DFT (PBE) run on ordered Ta0.2Nb0.8C [R-3m], (0001) plane strained biaxially by +4.5% finished: out-of-plane strain ε⊥ for the (0001) orientation = -3.137 %
DFT (LDA) run on Ga2SbAs3 [Imm2] finished: calculated bandgap = 0.0 eV
PET-OMat-S (machine-learned potential) run on ZrWSiN [R3m] finished: VRH shear modulus G = 18.28 GPa, E_Hill = 52.92 GPa, second-order elastic constant C11 = 179.9 GPa, second-order elastic constant C12 = 145.5 GPa, second-order elastic constant C13 = 170.5 GPa, second-order elastic constant C33 = 224.2 GPa
PBE+U run on LiMnCrF6 [P4_2nm] finished: cell parameter a = 4.801 Å, unit cell dimension c = 9.454 Å
vdW-DF2 run on cubic RbPbCl3, under 1 GPa finished: CBM effective mass = 0.26 mₑ
DFT (PBEsol) run on InGaS2, sheet, +3% biaxial strain in its plane (remark: doubtful) finished: IP = 6.3 eV
DFT (PBEsol) run on CrWN2 [Pmm2], +2% [010] uniaxial strain, lateral dimensions fixed finished: DOS near EF (about ±0.2 eV) = 0.643 states/eV per atom, average vF = 3.321 10⁵ m/s, E_strained − E_unstrained = 7.577 meV per atom, axial stress under uniaxial loading (tensile positive) = 13.26 GPa
PBE+D3(BJ) run on InN, under 3 GPa (remark: without LO-TO splitting) finished: highest phonon wavenumber at q = 0 (without LO–TO splitting) = 572 cm⁻¹ [experiment: InN (F-43m): highest zone-centre phonon = 457 cm⁻¹ (film, Raman scattering)]
HSE06@PBE run on ordered SnS0.75Se1.25 [Cm], (010) plane strained biaxially by -1.5% finished: calculated bandgap = 1.1 eV
PET-OMat-S (machine-learned potential) run on Ga4AlBN6 [P3m1] finished: enthalpy of formation = -0.6 eV atom⁻¹
DFT (LDA) run on rutile (TiO2) finished: calculated minimum direct band gap = 1.853 eV [experiment: smallest direct gap = 3.2 eV (rutile)]
PBE0@PBE run on Sb2SSeTe [R3m], +1.5% equibiaxial strain in (0001), other strain components zero finished: calculated bandgap = 1.1 eV
DFT (PBE) run on Ba2ZrTiO6 [Pmm2], (001) plane strained biaxially by +2% finished: cell parameter a = 4.221 Å, b lattice parameter = 8.350 Å, unit cell dimension c = 4.154 Å, density = 5.781 g cm⁻³, mean distance to the closest neighbouring atom = 2.170 Å, shortest Ti–neighbor distance in the first coordination shell = 1.819 Å
DFT (LDA) run on KYBiTaO6 [P4mm] finished: calculated minimum direct band gap = 1.552 eV
DFT (LDA) run on Ga4TeSe3 [P3m1] finished: calculated bandgap = 0.2 eV
SevenNet-l3i5 (machine-learned potential) run on TiNbVN3 [Imm2], +3% [100] uniaxial strain, lateral dimensions fixed finished: E_strained − E_unstrained = 11.86 meV per atom, axial stress under uniaxial loading (tensile positive) = 12.30 GPa
DFT (PBE) run on fluorite-type PtSn2, -2.4% equibiaxial strain in (001), other strain components zero finished: lowest zone-centre optic mode frequency (negative when imaginary) = 134.7 cm⁻¹
DFT (LDA) run on TiVCo2Si2 [P2_1/m], (001) plane strained biaxially by +2% finished: cell parameter a = 6.041 Å, b lattice parameter = 3.654 Å, unit cell dimension c = 6.624 Å, density = 6.197 g cm⁻³, mean distance to the closest neighbouring atom = 2.335 Å, shortest Co–neighbor distance in the first coordination shell = 2.232 Å
DFT (LDA) run on AgCrSe2 [R3m], (0001) plane strained biaxially by +1% finished: net spin moment = 0.8 μB/atom [experiment: unstrained AgCrSe2 (hexagonal delafossite-type, polar R3m): saturation moment per atom = 0.7 μB (single crystal, in a saturating field, pulsed-field magnetization)]
r2SCAN+D3(BJ) run on TaMo3S8 [P-6m2], +4.5% uniaxial strain along [0001] finished: volume per atom = 19 Å^3/atom
hybrid DFT (HSE06) run on HfMo2TiO8 [P2/m], +1.5% [001] uniaxial strain, lateral dimensions fixed finished: net spin moment = 0.3 μB/atom
MACE-MPA-0 (machine-learned potential) run on In3Al2As4P [R3m] finished: VRH shear modulus G = 25.28 GPa, E_Hill = 66.83 GPa, second-order elastic constant C11 = 106.1 GPa, second-order elastic constant C12 = 46.11 GPa, second-order elastic constant C13 = 35.86 GPa, second-order elastic constant C33 = 115.4 GPa
DFT (PBEsol) run on thortveitite-type Sc2Si2O7, (001) plane strained biaxially by -2% finished: cell parameter a = 6.357 Å, b lattice parameter = 8.332 Å, unit cell dimension c = 4.786 Å, density = 3.456 g cm⁻³, mean distance to the closest neighbouring atom = 1.708 Å, shortest Si–neighbor distance in the first coordination shell = 1.612 Å [experiment: Sc2Si2O7 (C2/m): a = 6.503, b = 8.498, c = 4.682 Å (structure refinement, on the paper's own axes); unstrained Sc2Si2O7 (thortveitite, C2/m): density = 3.3 g/cm³]
SCAN run on 2H-Ag finished: volume per atom = 17 Å^3/atom [experiment: volume = 17.81 Å³/atom (diffraction)]